First-principles data

| Crystal | Space group | Theory | V/N [A^3/atom] | measured |
|---|---|---|---|---|
| PtTe | P6_3/mmc | optB88-vdW | 23.1 | volume = 19.93 Å³/atom (diffraction) |